hexagonal YSc (P$\bar{6}$m2, no. 187), (0001)-plane biaxial strain: +2.4%, cell clamped out of plane by PBEsol => density of states within about 0.2 eV of the Fermi level 1.970 states/eV per atom, mean Fermi velocity 2.418 10⁵ m/s, energy relative to the unstrained cell 10.26 meV/atom, mean in-plane stress, positive in tension 2.624 GPa
AlP (P63mc), on the lattice of AlAs by HSE06@PBE => calculated band gap 2.7 eV [experiment: unstrained AlP (phase not stated): band gap = 2.45 eV (approximate)]
hexagonal Zn$_4$As$_2$Se (P$\bar{6}$m2, no. 187) by r²SCAN => density 4.884 g/cm³, mean distance to the nearest neighbour 2.376 Å, lattice constant a 4.184 Å, lattice constant c 11.00 Å, mean distance from the Zn site to its first shell of neighbours 2.487 Å
ScInN2 (R-3m), -1.5% uniaxial strain along [0001] by optB88-vdW (remark: doubtful) => hole mass (harmonic mean over directions) 0.639 m_e
La3Sc (Imm2), +2.4% uniaxial strain along [010], other dimensions held by BLYP (remark: doubtful: the average over energy may be far from the value at the Fermi level itself, and can even change the other way) => density of states within about 0.2 eV of the Fermi level 1.913 states/eV per atom
orthorhombic TaTi$_3$Si$_4$ (Pmmm, no. 47), uniaxial strain ∥ [100]: +0.8% by PBEsol => volume 15 Å³/atom
orthorhombic DyEuOsB$_2$ (Pnma, no. 62) by PBE+U => volume 19 Å³/atom
monoclinic KNaH$_4$N$_2$ (Pm, no. 6) by HSE06@PBE => calculated smallest direct gap 3.202 eV
hexagonal Na$_6$CSe (P$\bar{6}$m2, no. 187) by SCAN (remark: doubtful: it includes the strain energy of another functional's geometry) => formation energy 0.1 eV/atom
VTaAs2Br2, freestanding sheet, -0.5% biaxial strain in its plane by PBEsol => density of states within about 0.2 eV of the Fermi level 0.723 states/eV per atom, spin polarisation near the Fermi level -32.04 %, largest spin moment on one atom 0.732 μB, energy relative to the unstrained cell 0.624 meV/atom, mean in-plane stress, positive in tension -0.512 N/m
monoclinic Ta$_2$Se$_5$ (C2/m, no. 12) by RPBE (remark: doubtful: it relaxed to a cell whose proportions differ from the given one's by over 8%) => density of states within about 0.2 eV of the Fermi level 0.102 states/eV per atom
CsRbGe2Cl6 (Pm) by PET-MAD-S 1.6 (machine-learned potential) (remark: without LO-TO splitting) => highest zone-center phonon 315 cm-1
SnSi4 (Cm), +1.2% biaxial strain in the (001) plane by MACE-MPA-0 (machine-learned potential) => energy relative to the unstrained cell 2.913 meV/atom, mean in-plane stress, positive in tension 1.673 GPa
CdHgS2 (P4/mmm) by PBE => volume 21 Å³/atom
orthorhombic Co$_3$PdSi$_8$ (Pmmm, no. 47) by PET-OMat-S (machine-learned potential) (remark: without LO-TO splitting) => highest zone-center phonon 379 cm-1
tetragonal In$_5$N$_2$P$_2$As (I$\bar{4}$m2, no. 119) by PBEsol (remark: without LO-TO splitting) => highest zone-center phonon 431 cm-1
monoclinic In$_2$YAlN$_4$ (Pm, no. 6) by GW (G0W0 from PBEsol) => calculated smallest direct gap 1.725 eV
cubic SrTiO3 (Pm-3m) by GW (G0W0 from PBE) => calculated band gap 3.4 eV [experiment: band gap = 3.2 eV (powder, photoelectrochemical photocurrent spectrum)]
rhombohedral ordered In$_{1.5}$Al$_{0.5}$O$_3$ (R3, no. 146), ε$_{biax}$ = -1.6% in the (0001) plane by SevenNet-l3i5 (machine-learned potential) => volume 12 Å³/atom
monoclinic IrRuNi$_2$Si$_4$ (Pm, no. 6) by PBEsol => mean distance from the Ru site to its 10 nearest neighbours 2.591 Å
Sc$_2$Te$_3$, isolated sheet, uniaxially strained by -1% along a shortest lattice vector by HSE06 => calculated band gap 1.2 eV
orthorhombic Nb$_5$Ga$_{13}$ (Cmmm, no. 65), uniaxial strain ∥ [001]: -1% by PBE => lattice constant a 3.817 Å, lattice constant b 40.72 Å, lattice constant c 3.760 Å, density 7.791 g/cm³, mean distance to the nearest neighbour 2.678 Å, shortest distance from Ga to its first shell of neighbours 2.624 Å [experiment: Nb5Ga13 (Cmmm): a = 3.778, b = 40.335, c = 3.778 Å (diffraction, on the paper's own axes)]
Zn2SSe (R3m) by LDA => electron effective mass 0.13 m_e
CsCl-type RbI (Pm$\bar{3}$m, no. 221), constrained to the KI lattice by GW (G0W0 from PBE) => calculated band gap 5.5 eV [experiment: unstrained RbI (rocksalt, Fm-3m): band gap = 6.1 eV]